double perovskite Ba2ZnMoO6 by GGA-PBEsol (remark: without LO-TO splitting) => highest phonon wavenumber at q = 0 (without LO–TO splitting) 776 1/cm [experiment: highest zone-centre phonon 785 cm⁻¹ (powder, Raman)]